Compound & Space group & Case & experimental value & Functional & Remark & Calculated energy band gap [eV] \\
\hline
ordered Rb$_{0.5}$Li$_{0.5}$HBrCl & C2 & C2 ordering, 67% unlike pairs & - & vdW-DF-C09 & - & 4.58 \\
Nb4Ga3 & I4/mmm & - & - & PBEsol+DMFT & - & 0.00 \\
NaMnPO5 & P-1 & +1.5% shear strain between [001] and [010] & - & HSE06 & - & 2.41 \\
Ga3Al2P4Sb & R3m & -2.25% biaxial strain in the (11-20) plane & - & LAK & - & 0.19 \\
ordered ScTe$_{0.5}$S$_{0.5}$ & P4/mmm & at the lattice parameters of Sc$_{2}$TeSe & - & HSE06 & - & 0.00 \\
GaPd$_{5}$P & P4/mmm & - & - & SCAN+rVV10 & - & 0.00 \\
GaScAl2N4 & I-4m2 & - & - & SCAN & - & 1.83 \\
PbO2 & Fm-3m & at 3 GPa & PbO2 (β, P42/mnm) at ambient pressure: optical gap 1.7 eV & PBEsol & - & 0.00 \\
AlIn$_{2}$VO$_{6}$ & R3 & - & - & HSE12s & - & 3.12 \\
WZrN$_{2}$ & P-6 & -3% equibiaxial strain in (0001) & - & r2SCAN & - & 0.00 \\
CoNi2Ga & P4/mmm & -3% biaxial strain in the (001) plane & - & AM05 & - & 0.00 \\
In$_{2}$LaTlCl$_{6}$ & R3 & - & - & B3PW91 & - & 4.96 \\
CuAgAl2Te4 & P1 & +1% biaxial strain in the (001) plane & - & PBEsol & doubtful: the gap is so narrow that the bands may be crossed or inverted & 0.08 \\
Co$_{3}$Ir & Imm2 & -1.6% equibiaxial strain in (001) & - & HSE06 & - & 0.00 \\
Co$_{3}$NbTaCa & I4/mmm & - & - & PBEsol & - & 0.00 \\
wolframite-type WMgO$_{4}$ & - & -0.5% equibiaxial strain in (001) & unstrained WMgO4 (wolframite, monoclinic, P2/c): band gap 4.06 eV & M06-SX & - & 5.59 \\
RhKBr$_{6}$ & R-3 & - & - & r2SCAN & doubtful: a missing or small moment may come from starting with too little spin, or none & 0.00 \\
GaAgMg$_{2}$Te$_{3}$Se & Cm & Cm ordering, 67% unlike pairs & - & CAM-B3LYP & - & 4.73 \\
Cu$_{2}$SnSeS$_{2}$ & C2/m & - & - & HISS & - & 0.00 \\
C8H6F3NO & P-1 & at 3 GPa & - & evGW@r2SCAN & - & 6.19 \\
Cs2PbZn2S4 & C2/m & +1.6% biaxial strain in the (001) plane, other dimensions held & - & SCAN & - & 1.77 \\
CoPt2Cu3 & Pmmm & +1.5% biaxial strain in the (001) plane, other dimensions held & - & HSE06 & - & 0.00 \\
Al$_{4}$In$_{2}$As$_{5}$Sb & P3m1 & under 8 GPa pressure & - & B3PW91 & - & 1.64 \\
ordered Hg$_{0.125}$Cd$_{0.875}$S$_{0.75}$Se$_{0.25}$ & P3m1 & - & - & SOGGA11-X & - & 3.20 \\